DFT results

formula & space group & system & measured & functional & remark & volume per atom [Å^3/atom] \\
\hline
YZnPb & P63/mmc & -0.75% biaxial strain in the (11-20) plane & - & DFT (PBEsol) & - & 23 \\
trigonal Cd3Hg2Zn3S8 & No. 156 & [0001] axis strained uniaxially by -1.5% & - & Stillinger-Weber (force field) & - & 23 \\
tetragonal VIr3Ga2 & No. 123 & external pressure of 5 GPa & - & r2SCAN+SOC & - & 14 \\
thortveitite (scandium disilicate) & No. 12 & - & volume 11.47 Å³/atom (diffraction) & PET-MAD-S 1.6 (machine-learned potential) & - & 12 \\
orthorhombic BaLaAgS3 & No. 63 & - & - & MACE-MPA-0 (machine-learned potential) & - & 27 \\
In4Ga2AlP7 & R3m & - & - & DFT (PBEsol) & - & 23 \\
PtTe2 & P-3m1 & - & volume 24.43 Å³/atom (diffraction) & DFT (r2SCAN) & - & 26 \\
LiTaS3 & Pnma & +1% biaxial strain in the (010) plane & - & DFT (PBEsol) & - & 18 \\
orthorhombic ordered Mg0.5Zn0.5O & No. 59 & - & - & DFT (PBEsol) & - & 10 \\
orthorhombic ordered Sn0.4Ge0.6Se & No. 71 & - & - & MS-B86bl & - & 24 \\
tetragonal La2Bi2In2O & No. 139 & - & - & DFT (r2SCAN) & - & 29 \\
tetragonal CoNi4 & No. 87 & - & - & MEAM (force field) & - & 11 \\
rhombohedral InTi2C & No. 166 & - & - & DFT (r2SCAN) & - & 15 \\
monoclinic Zn5S2Se2Te & No. 12 & - & - & DFT (PBEsol) & - & 19 \\
TiPd austenite & - & external pressure of 2.5 GPa & TiPd (Pm-3m) at ambient pressure: volume 16.08 Å³/atom (diffraction) & MACE-MPA-0 (machine-learned potential) & - & 16 \\
MgCu2SiS4 & Pmn21 & -0.5% biaxial strain in the (001) plane & unstrained MgCu2SiS4 (Pmn21): volume 18.83 Å³/atom (293 K, diffraction) & hybrid DFT (HSE06) & - & 19 \\
orthorhombic Nb2V2PdIn & No. 35 & [010] axis strained uniaxially by -2.4% & - & SevenNet-l3i5 (machine-learned potential) & doubtful: it relaxed to a cell whose proportions differ from the given one's by over 8% & 17 \\
NaAg3HfTe4 & P-43m & +0.8% uniaxial strain along [001] & - & hybrid DFT (HSE06) & - & 33 \\
monoclinic HfPtSSe3 & No. 8 & - & - & rev-vdW-DF2 & - & 22 \\
monoclinic ferrocene (C10H10Fe) & - & external pressure of 3 GPa & - & rVV10 & - & 8 \\
tetragonal Ta4Cu & No. 87 & - & - & r2SCAN+rVV10 & - & 17 \\
tetragonal CsRb2BiO4 & No. 121 & - & - & hybrid DFT (HSE06) & - & 25 \\
orthorhombic In4GaPAs4 & No. 44 & - & - & SevenNet-0 (machine-learned potential) & - & 28 \\
orthorhombic Pd5In & No. 65 & - & - & DFT (PBEsol) & - & 15 \\